Simulation summary

r2SCAN+D3(BJ) gives InGa2Te4 in Pm a volume per atom of 29.8 Å3/atom.

HISS gives Ta$_{3}$W$_{3}$Mo$_{2}$ in No. 71 (-2.4% [001] uniaxial strain) a volume per atom of 16.2 Å3/atom.

MACE-MPA-0 (machine-learned potential) gives Sr$_{2}$LuFeO$_{6}$ in No. 225 ((001) plane strained biaxially by -1%) (remark: not the ground state) a volume per atom of 13.1 Å3/atom.

DFT-PBEsol predicts that Sc$_{6}$TeO$_{12}$ in No. 148 has a volume per atom of 11.3 Å3/atom.

DFT-PBEsol predicts that Ni2In3 in P-3m1 (-1.5% uniaxial strain along [11-20]) has a volume per atom of 17.2 Å3/atom. Experimentally, unstrained Ni2In3 (P-3m1) has a volume of 17.65 Å³/atom (diffraction).

rVV10 gives CeIrAl$_{4}$Ga$_{2}$ in No. 123 a volume per atom of 18.9 Å3/atom.

DFT-r2SCAN predicts that VF$_{3}$Cl in No. 221 has a volume per atom of 12.3 Å3/atom.

DFT-r2SCAN predicts that orthorhombic Cu$_{2}$GeSe$_{3}$ (+0.75% [010] uniaxial strain) has a volume per atom of 21.6 Å3/atom. When unstrained Cu2GeSe3 (Cc) is measured, the volume is 21.48 Å³/atom (293 K, diffraction).